DFT results

Compound	Space group	Case	Functional	Remark	Calculated band gap [eV]	observed
diamond cubic Si	Fd-3m	-	r2SCAN meta-GGA	-	0.77	band gap = 1.12 eV (adamantine, 300 K)
zinc-blende SiGe	F-43m	-	HSE03	-	1.01	Si0.5Ge0.5 (alloy, amorphous): optical gap = 1.43 eV (film, hydrogenated a-Si,Ge:H, about 50 at.% Ge, magnetron sputtered, Tauc plot)
SnTiO4	I-4m2, no. 119	SL with (m, n) = (1, 1)	GW (G₀W₀@PBE)	-	4.09	-
Cu2AgCo	I4/mmm, no. 139	-	GGA-PBEsol	not the ground state	0.00	-
WSSe	P-6m2, no. 187	-	DFT-LDA	-	0.81	WSSe (P3m1): optical gap = 1.89 eV (film, 1 layer, 4 K, reflectance contrast and photoluminescence)
NiPdSiGe	P2_1, no. 4	SL with (m, n) = (2, 2)	GGA-PBE	-	0.00	-
MoTe2	-	sheet, two layers, turned 180°, Te over Mo	GGA-PBE	-	0.98	-
ordered AlSe0.5S0.5	-	two-dimensional crystal	HSEsol	-	2.77	-